PBEsol run on scheelite LuVO4, at 10 GPa (remark: without LO-TO splitting) finished: highest Γ-point phonon frequency = 857 1/cm; vs experimental value: LuVO4 (I41/a) at ambient pressure: highest zone-centre phonon = 830 cm⁻¹ (Raman)
rVV10 run on AgNCO (Cmcm), -1% (100) biaxial strain (remark: without LO-TO splitting) finished: highest Γ-point phonon frequency = 2092 1/cm
PBEsol run on Sr2NiCuSb2 (P-6m2), -1.2% (0001) biaxial strain (remark: without LO-TO splitting) finished: highest Γ-point phonon frequency = 232 1/cm
r2SCAN run on PdP2O6 (Pmna), uniaxially strained by +1.5% along [100] (remark: without LO-TO splitting) finished: highest Γ-point phonon frequency = 1193 1/cm
r2SCAN run on InPd2Cu (Fm-3m) (remark: without LO-TO splitting) finished: highest Γ-point phonon frequency = 186 1/cm
PET-MAD-S 1.6 (machine-learned potential) run on Au2CdSnSeSTe2 (Cm) (remark: without LO-TO splitting) finished: highest Γ-point phonon frequency = 275 1/cm
PET-MAD-S 1.6 (machine-learned potential) run on Na2SrS2 (P-3m1) (remark: without LO-TO splitting) finished: highest Γ-point phonon frequency = 234 1/cm
r2SCAN run on MgScPt (I4mm), at the lattice parameters of MgScNi (remark: without LO-TO splitting) finished: highest Γ-point phonon frequency = 314 1/cm